Simulation summary

When a neutral Al-on-Sb antisite (next to 2 Al and 2 In) in In3AlSb4 (C2) (48-atom cell, from the pure elements) is calculated with hybrid DFT (HSE06) (remark: doubtful: it includes the strain energy of another functional's geometry), the energy of formation is 2.4 eV.
We ran TASK on the (110) facet of Zr2RuZn (No. 123) (9.2 Å slab) and found that its E_vac − EF is 3.7 eV.
When Ca3InO (No. 221) is calculated with DFT (LDA), the mean atomic volume is 21 Å3/atom.
We ran DFT-PBEsol on Ti6TaIn5 (No. 65) and found that its density of states N(E) averaged over approximately EF ± 0.4 eV is 0.910 states/eV per atom.
When Sc3InAl4N8 (Pm) is calculated with BLYP, the mean electronic dielectric constant ε∞ is 5.600 and the static refractive index n(0) averaged over directions is 2.366.
When P substituting for O in K2H2MnOF5 (P21/m) (1 in 4) is calculated with DFT-PBEsol (remark: not the ground state), the substitution energy is 5.3 eV.
When the (010) surface of MgZn3SSe3 (Cm) (4.0 Å film) is calculated with DFT (r2SCAN), the surface energy per unit area is 0.4 J/m².
When ordered Cd0.8Hg0.2S0.8Se0.2 (No. 44) is calculated with PET-MAD-S 1.6 (machine-learned potential) (remark: without LO-TO splitting), the ω_max(Γ) is 282 cm^-1.
When the (100) surface of CaCo2Si2 (I4/mmm) (7.7 Å film) is calculated with PBEsol+DMFT, the largest long-lived d-shell local moment in the paramagnetic state is 0.300 Bohr magnetons, the largest instantaneous d-shell magnetic moment is 1.359 Bohr magnetons and the quasiparticle mass enhancement is 1.396.
When Ti3Nb3Ta2C6 (No. 6) is calculated with DFT (r2SCAN), the density of states N(E) averaged over approximately EF ± 0.4 eV is 0.390 states/eV per atom and the formation energy referenced to the Cmcm phases of Ti3TaC3 and Nb3TaC3 is -14.98 meV per atom.
We ran MS-PBEl on Cu5Si2S7 (C2) and found that its density of states N(E) averaged over approximately EF ± 0.4 eV is 0.436 states/eV per atom.
We ran DFT (r2SCAN) on MgZn2S3 (Imm2) and found that its mean atomic volume is 21 Å3/atom.
When the (100) surface of Pd2CuIn (I4/mmm) (6.1 Å film) is calculated with DFT-PBEsol, the E_vac − EF is 4.5 eV.
We ran DFT (r2SCAN) on a neutral Re vacancy in Rb2ReCl6 (Fm-3m) (36-atom cell, from the pure elements) (remark: not the ground state) and found that its energy of formation is 7.9 eV.
We ran GW (G0W0@r2SCAN) on GaBN2 (No. 156) and found that its computed direct band gap is 5.018 eV.
We ran hybrid DFT (HSE06) on PtPd5 (No. 12) and found that its density of states N(E) averaged over approximately EF ± 0.2 eV is 1.353 states/eV per atom.
When the (100) facet of BaIrSnGe (No. 129) (6.3 Å slab) is calculated with hybrid DFT (HSE06) (remark: doubtful), the density of states N(E) averaged over approximately EF ± 0.2 eV is 0.363 states/eV per atom.
When the (10-10) surface of BaZrO3 (R-3c) (6.8 Å film) is calculated with DFT (r2SCAN), the surface energy per unit area is 1.4 J/m².
We ran DFT (r2SCAN) on a manganese-for-nickel substitution in IrNi3Si4 (No. 146) (1 out of 12) and found that its unit-cell edge length a is 6.403 Å, its cell length c is 7.885 Å, its average distance from the dopant site to its 13 nearest neighbors is 2.589 Å and its per-atom volume change ΔV/V0 is -0.179 %.
We ran optB88-vdW on Nb2Te3 (No. 12) and found that its density of states N(E) averaged over approximately EF ± 0.2 eV is 0.631 states/eV per atom.
We ran r2SCAN+D3(BJ)-ATM on a neutral vacancy on the copper sublattice in CaRhCu4 (No. 216) (24-atom cell, chemical potentials of the pure elements) and found that its energy of formation is 1.1 eV.
When a germanium-for-niobium substitution in B-niobium pentoxide (No. 15) (1 out of 8) is calculated with mBEEF, the total spin moment ms of the cell is 1 Bohr magnetons and the max. atomic spin moment ms is 0.715 Bohr magnetons.
When a tantalum-for-vanadium substitution in VMoN2 (No. 187) (1 out of 9) is calculated with PBEsol+DMFT, the largest long-lived d-shell local moment in the paramagnetic state is 0.141 Bohr magnetons and the largest instantaneous d-shell magnetic moment is 1.704 Bohr magnetons.
We ran DFT (r2SCAN) on the (11-20) facet of GaSiO3 (No. 162) (7.0 Å slab) and found that its E_vac − E_CBM is 3.8 eV.
When the (100) facet of Ti2Nb5Mo (No. 139) (4.6 Å slab) is calculated with DFT-PBEsol, the surface energy per unit area is 2.3 J/m².
When an indium-for-aluminum substitution in ReAl12 (No. 204) (8.33% In-doped) is calculated with r2SCAN-L, the density of states N(E) averaged over approximately EF ± 0.4 eV is 0.258 states/eV per atom.
When the (010) facet of Zr6N5O (No. 12) (14.5 Å slab) is calculated with DFT-PBEsol, the computed bandgap is 0.0 eV.
When TiNi7 (No. 225) is calculated with DFT (r2SCAN), the unit-cell edge length a is 7.056 Å.
We ran DFT (LDA) on a neutral Ga vacancy (site 4 of 4) in Ga2BP3 (P3m1) (48-atom cell, from the pure elements) (remark: doubtful: it includes the strain energy of another functional's geometry) and found that its energy of formation is 3.3 eV.
We ran PET-OMat-S (machine-learned potential) on a niobium-for-molybdenum substitution in Mo3Al2C (No. 213) (1 out of 12) and found that its substitution energy is -0.5 eV.
When the (110) surface of CaAuIn2 (Cmcm) (8.4 Å film) is calculated with v2-sregTM, the computed bandgap is 0.0 eV. In the lab, bulk CaAuIn2 (Cmcm) shows a band gap of 0 eV (metallic, no gap).
When Nb substituting for W in W3Ru (Pm-3n) (1 in 24) is calculated with r2SCAN+SOC, the substitution energy is -0.5 eV.